Calculated properties

Q: What does PET-OMat-S+D3(BJ) (machine-learned potential) give for ordered Sb2Se1.5Te1.5 (space group P-1) (+2% biaxial strain in the (001) plane, other dimensions held)?
A: The strain energy is 5.627 meV/atom and the avg. in-plane stress (+ = tension) is 1.523 GPa.

Q: What does r²SCAN give for bcc Ni?
A: The magnetic moment per atom is 0.63 μ_B/atom.
As measured, Ni (bcc, Im-3m) has a saturation moment per atom of 0.52 μB (film under 3.5 nm thick on GaAs(001)).

Task: estimate the rVV10 result for CaCu5-type LaCo5 (+1% uniaxial strain along [1-100]).
Answer: DOS within ~0.2 eV of E_F 1.619 states/eV per atom, DOS spin polarization near E_F -78.13 % and maximum spin magnetic moment on a single atom 1.440 Bohr magnetons
In experiments on unstrained LaCo5 (P6/mmm), the ordered moment is 1.6 μB (for Co, 293 K, time-of-flight neutron powder diffraction).

Q: What does HSE06@PBE give for Na2CdGeO4 (space group I-4m2) (at 3 GPa)?
A: The theoretical band gap is 2.48 eV.